First-principles data

- rhombohedral zinc germanate (Zn2GeO4) (No. 148): r2SCAN+D3(BJ) volume 13.2 Å3/atom; vs experiment: volume 13.41 Å³/atom (diffraction)
- A15 V3Sn, -0.5% (111) biaxial strain: r2SCAN volume 15.0 Å3/atom; vs experiment: unstrained V3Sn (Pm-3n): volume 14.99 Å³/atom (diffraction)
- In3Ga4P3Sb4 (R3m), at 4 GPa: SevenNet-0+D3(BJ) (machine-learned potential) volume 25.3 Å3/atom
- La2Cr2CSi2 (I4/mmm), at 4 GPa: PET-OMat-S (machine-learned potential) volume 17.5 Å3/atom
- cubic ordered RhCoHgAl0.75Ga0.25 (No. 215), under an applied pressure of 3 GPa: PBEsol volume 14.0 Å3/atom
- monoclinic C5H5BO4 (No. 14), -2.4% (001) biaxial strain: rVV10 volume 9.2 Å3/atom; vs experiment: unstrained C5H5BO4 (P21/c): volume 10.04 Å³/atom (100 K, diffraction)
- K4HgP2 (R-3m), +0.5% biaxial strain in the (11-20) plane: r2SCAN volume 36.0 Å3/atom; vs experiment: unstrained K4HgP2 (R-3m): volume 35.78 Å³/atom (diffraction)
- Ga4Y3N7 (R3m): HSE06 volume 11.5 Å3/atom
- 1T-palladium diselenide, uniaxial strain ε = +1% along [1-100]: HSE06 volume 20.2 Å3/atom; vs experiment: unstrained PdSe2 (Pbca): volume 21.20 Å³/atom (diffraction)
- tetragonal BaMnSb (No. 129): LDA (remark: not the ground state) volume 26.9 Å3/atom
- hexagonal GaAg3 (No. 194): vdW-DF2 volume 20.3 Å3/atom
- rhombohedral Ti3MoSi4C8 (No. 160), under an applied pressure of 3 GPa: r2SCAN volume 11.5 Å3/atom
- monoclinic InGaAlTe3 (No. 8), +2.4% (001) biaxial strain: r2SCAN+D3(BJ) volume 33.9 Å3/atom
- trigonal TaW2Se4Te2 (No. 156): r2SCAN+rVV10 volume 23.2 Å3/atom
- hexagonal CaCuBi (No. 186): PET-OMat-S (machine-learned potential) volume 24.4 Å3/atom
- rhombohedral TiVN2 (No. 166), uniaxial strain ε = -1.2% along [11-20]: r2SCAN volume 9.0 Å3/atom